Computed values

crystal  symmetry  system  functional  V/N [Å^3/atom]  observed
Cd5S2SeTe2  I-4m2  uniaxial [001] strain of -2.4%  Stillinger-Weber (force field)  29  -
Al3YSc2O9  Cmmm  6 GPa  SevenNet-0 (machine-learned potential)  10  -
CoCuAl5  Cm  -  r²SCAN  14  -
GeSb2Te4  I-4m2  4 GPa  DFT-LDA  28  -
dolomite-type BaB2SnO6  -  -  r²SCAN  13  -
ordered Cd0.5Hg0.5S  P-4m2  -  PET-OMat-S (machine-learned potential)  27  -
MgKSb  P4/nmm  -  AM05  32  volume = 31.65 Å³/atom (diffraction)
VZrHfS6  P3m1  -  GGA-PBEsol  19  -
InYBN3  C2/m  -  GGA-PBEsol  12  -
NbSi5C3Ge3  P3m1  -  PET-OMat-S (machine-learned potential)  15  -
HfTiN  Cmmm  -  GGA-PBE  14  -
alpha-AlH3  -  biaxial ε_∥ = -1.5%, (10-10) plane  PET-OMAD-S (machine-learned potential)  8  unstrained AlH3 (Pnnm): volume = 9.52 Å³/atom (293 K, diffraction)
ordered In0.75Ga0.25Sb  P-43m  -  GGA-PBE  35  -
RuSi2  Fm-3m  -  AM05  15  -
AlGaIn2O6  Cm  -  GGA-PBE  12  -
ZnF2  Pnma  at 2.5 GPa  PET-OMAD-S (machine-learned potential)  11  ZnF2 (P42/mnm) at ambient pressure: volume = 11.55 Å³/atom (diffraction)